DFT results

r²SCAN predicts that YZrIr2Al (I-4m2) (+2.4% uniaxial strain along [001], other dimensions held) has a lowest optical phonon frequency at Γ (imaginary shown as negative) of 78.37 cm^-1.

PBEsol gives YZn2Al (R-3m) a lowest optical phonon frequency at Γ (imaginary shown as negative) of 120.3 cm^-1, a phonon contribution to the basal-plane electrical resistivity at 300 K of 25.39 μΩ cm, a c-axis electron-phonon resistivity at 300 K of 27.66 μΩ cm, an electron-phonon coupling parameter of 0.559 and a conduction-electron mean free path at 300 K of 4.865 nm.

r²SCAN predicts that Ag2B2SeTe3 (C2) (+3% biaxial strain in the (001) plane) has a strain energy per atom of 10.60 meV atom⁻¹ and a mean in-plane normal stress in the tension-positive convention of 2.468 GPa.

r²SCAN+rVV10 gives HfSn3O8 (P-4m2) (-1.5% uniaxial strain along [001]) a computed band gap of 2.91 eV.

OFR2 predicts that LuRu2B2 (I4/mmm) has an average volume per atom of 14.0 Å³/atom.

PET-OMat-S (machine-learned potential) predicts that Sc3Zn (I4/mmm) (remark: without LO-TO splitting) has a highest phonon wavenumber at q = 0 (without LO–TO splitting) of 246 cm^-1.

MS2 predicts that Al2NP (Pmn21) has a heat of formation of -0.87 eV atom⁻¹.

BLYP gives La2ZnCd (Pmm2) (on the lattice of La2ZnIn) a DOS near EF (about ±0.2 eV) of 1.166 states/eV per atom and a mean magnitude of the group velocity on the Fermi surface of 2.675 10⁵ m/s.

PBEsol gives HfGeO4 (I4_1/a) a lowest optical phonon frequency at Γ (imaginary shown as negative) of 139.9 cm^-1, a mean high-frequency relative permittivity of 4.756, a zero-frequency electronic refractive index (directional average) of 2.181 and a ne − no of -0.065.

In the lab, CuAsSe (Pbcn) shows a volume of 21.29 Å³/atom (diffraction). PBEsol predicts that CuAsSe (P-3m1) has an average volume per atom of 21.1 Å³/atom.

PBEsol gives GaAl2N2As (I-4m2) a DOS near EF (about ±0.2 eV) of 0.147 states/eV per atom, a GH of 56.11 GPa, a polycrystalline Young's modulus (Hill) of 147.5 GPa, an elastic stiffness coefficient c11 of 194.7 GPa, an elastic stiffness coefficient c12 of 90.87 GPa and an elastic stiffness coefficient c13 of 111.0 GPa.

r²SCAN gives Ti3Cu2Al3 (P3m1) a DOS near EF (about ±0.2 eV) of 0.494 states/eV per atom, a spin polarization around the Fermi energy of -26.24 % and a highest spin magnetic moment among all atomic sites of 1.112 μ_B.

HSE06+D3(BJ) predicts that SO2 (Pmc2_1) has a computed Eg^dir of 6.166 eV.

HSE06 gives B2 PdAl (+1.2% biaxial strain in the (001) plane) (remark: doubtful: the k-mesh, or the interpolation on it, may be too coarse; without LO-TO splitting) a highest phonon wavenumber at q = 0 (without LO–TO splitting) of 222 cm^-1.

HSE06 gives La2ScAu (P4mm) (remark: doubtful: it relaxed to a cell whose proportions differ from the given one's by over 8%; without LO-TO splitting) a highest phonon wavenumber at q = 0 (without LO–TO splitting) of 178 cm^-1.

RS-DDH gives AlScN2 (C2/m) a computed Eg^dir of 2.319 eV.

HSE06 predicts that Z-phase TaCrN (P4/nmm) (remark: doubtful) has a DOS near EF (about ±0.4 eV) of 0.233 states/eV per atom.

PBEsol predicts that PtAl3 (Cmcm) has an electron-phonon coupling parameter of 0.347 and a conduction-electron mean free path at 300 K of 14.67 nm.

PBE0-1/3+SOC predicts that BaRa2PbF8 (P4/mmm) has a bulk elastic modulus of 60 GPa.

PET-OMat-S (machine-learned potential) predicts that PrAuPb (P6_3mc) has an elastic stiffness coefficient c44 of 40.43 GPa, a Poisson's ratio (Hill) of 0.282, a polycrystalline longitudinal elastic wave velocity vl of 3.106 km/s, a polycrystalline transverse sound velocity of 1.710 km/s and a Debye temperature from elastic constants of 189.0 K.

r²SCAN gives CsMg4As3 (P4/mmm) a direction-averaged hole mass mh (harmonic mean) of 1.023 mₑ, a GH of 20.28 GPa, a polycrystalline Young's modulus (Hill) of 49.66 GPa, an elastic stiffness coefficient c11 of 84.48 GPa and an elastic stiffness coefficient c12 of 13.68 GPa.

SCAN+rVV10 gives HfTaF6 (Fm-3m) (on the lattice of HfVF6) (remark: doubtful: a missing or small moment may come from starting with too little spin, or none) a DOS near EF (about ±0.2 eV) of 0.946 states/eV per atom.

r²SCAN+rVV10 gives Ba4Sr2Se3Te3 (P-1) an average volume per atom of 37.5 Å³/atom.

mBEEF gives NbRuIrCo (Pmmm) a heat of formation of -0.35 eV atom⁻¹.

As measured, WO2 (P21/c) has a volume of 11.09 Å³/atom (diffraction). WC gives rutile WO2 (P42/mnm) an average volume per atom of 11.0 Å³/atom.

r²SCAN gives Ag2HgGeTe4 (I-42m) (+1.5% biaxial strain in the (100) plane, other dimensions held) an average distance from each atom to its closest neighbor of 2.718 Å, a min. Ag–1NN distance of 2.797 Å and a largest Ag–ligand distance in the first coordination shell of 2.797 Å.

LDA+U predicts that CrO (P42/mmc) (remark: not the ground state; doubtful) has a lowest optical phonon frequency at Γ (imaginary shown as negative) of 187.3 cm^-1.

r²SCAN predicts that CdHgZn2S4 (Cm) has an average volume per atom of 22.5 Å³/atom.

HISS predicts that In2GaAl2N5 (I-4m2) has a computed band gap of 2.92 eV.

OFR2 predicts that VW (Fd-3m) has a DOS near EF (about ±0.2 eV) of 0.926 states/eV per atom and a mean magnitude of the group velocity on the Fermi surface of 4.970 10⁵ m/s.

PBEsol gives TiAgB (Cmcm) a bulk elastic modulus of 172 GPa.

MACE-MPA-0 (machine-learned potential) gives SrLaTi2O6 (I-42m) an average volume per atom of 12.3 Å³/atom.